SrCaPb (space group Pnma), +3.6% shear deformation between [010] and [001] / PET-OMat-S (machine-learned potential) / energy relative to the unstrained cell: 3.029 meV/atom / shear stress: 0.739 GPa
CI2Se4 (space group Pna21) / r²SCAN+D3(BJ) (remark: doubtful: it relaxed to a cell whose proportions differ from the given one's by over 8%) / mean electron effective mass: 0.51 m_e
HfScAl (space group P6_3/mmc) / MACE-MPA-0 (machine-learned potential) / lowest optical phonon at the zone centre (negative if imaginary): 70.56 cm⁻¹
YGa (space group Cmcm) / AM05 (remark: doubtful: it includes the strain energy of another functional's geometry) / formation energy: -0.69 eV/atom; vs measured: formation enthalpy = -140 kJ/mol (powder, high-temperature direct synthesis calorimetry)
Cu2Pd5 (space group C2/m) / DFT (LDA) / density of states within about 0.2 eV of the Fermi level: 1.251 states/eV per atom
Ca3LaSe4 (space group Cmmm) / DFT (PBEsol) / volume: 25.8 Å³/atom
MgY3Sn2 (space group P4/mmm), at the lattice parameters of MgY3Ga2 / DFT (r2SCAN) / mean distance to the nearest neighbour: 3.139 Å / mean distance from the Sn site to its 8 nearest neighbours: 3.175 Å
Ni2Ag2In5Bi (space group P3m1), under biaxial strain of -1.5% in the (0001) plane / PBEsol+DMFT / largest lasting moment of a d shell in the paramagnet: 0.068 μB / largest instantaneous moment of a d shell: 0.951 μB / mass enhancement of the quasiparticles: 1.128